Calculated properties

With DFT (PBE), we obtain for B substituting for C in 3C-SiC in F-43m (1 in 16) a substitution energy of 2.2 eV.
Calculations on ScTiN₂ in #123 with DFT (PBEsol) yield a near-Fermi-level density of states (DOS, window half-width ≈ 0.4 eV) of 0.287 states/eV per atom.
Calculations on a thin film exposing the (110) face of MgTe (~12 Å thick, outermost Te replaced by S) with HSE06@PBE yield an IP of 4.7 eV.
With PBE+D3(BJ), we obtain for a neutral I vacancy in BiSeI in Pnma (24-atom cell) a mean outward NN displacement Δr around the defect of -0.102 angstrom and a largest displacement magnitude among host-lattice atoms of 0.170 angstrom.
Calculations on a (001)-oriented GeSiO₄ surface in #4 (film 14.1 angstroms in thickness) with DFT (PBEsol) yield an IP of 8.1 eV.
Calculations on a neutral aluminum antisite on the scandium site in ScAlN₂ in #166 (28-atom cell, chemical potentials of the pure elements) with DFT (PBEsol) yield a defect formation enthalpy ΔHf of 1.5 eV.
With DFT (PBEsol), we obtain for a (100)-oriented WMoSi₄ surface in #65 (film 9.1 angstroms in thickness) a surface energy γ of 2.5 J m-2.
In experiments on NiAl (B2, Pm-3m), the density is 5.9 g/cm³ (approximate). Calculations on NiAl in #198 with DFT (PBE) yield an a-axis lattice constant of 4.626 angstrom, a density ρ of 5.750 g/cm3, a mean distance to the closest neighbouring atom of 2.415 angstrom and a min. internuclear distance of 2.415 angstrom.
Calculations on cobalt incorporated on the iron sublattice in FePd in #166 (1 of 16 replaced) with PET-OMat-S (machine-learned potential) yield a substitution energy of 0.1 eV.
With DFT (PBEsol), we obtain for Sn₃PtSe₈ in #166 (remark: doubtful: the gap is so narrow that the bands may be inverted) a hole effective mass mh* harmonically averaged over directions of 0.808 m0.
Calculations on Cu₃Ru in #221 with DFT-LDA yield a theoretical energy band gap of 0.0 eV.
Calculations on a (001)-oriented W₂MoSi₆ surface in #21 (film 6.6 angstroms in thickness) with SCAN yield a workfunction of 4.3 eV.
With PET-MAD-S 1.6 (machine-learned potential), we obtain for the (100) surface of CaBeZnGe2 in P4/nmm (8.1 Å film) a surface energy γ of 0.9 J m-2.
Measurements on ZnSe (F-43m) find an electron affinity of 4.06 eV. Calculations on the (10-10) surface of wurtzite ZnSe in P63mc (10.4 Å film) with DFT (PBE) yield an electron affinity (EA) of 3.8 eV.
With DFT (PBE), we obtain for zinc incorporated on the gold sublattice (next to 5 In and 3 Sb) in Au₂In₃Sb in #160 (1 of 8 replaced) (remark: doubtful: it includes the strain energy of another functional's geometry) a substitution energy of 0.5 eV.
Experiment gives Cu2O (Pn-3m) a bulk modulus of 112 GPa (cuprite, simple cubic, quoted earlier experiment). With DFT (PBE), we obtain for cuprite Cu₂O a bulk elastic modulus of 110 GPa.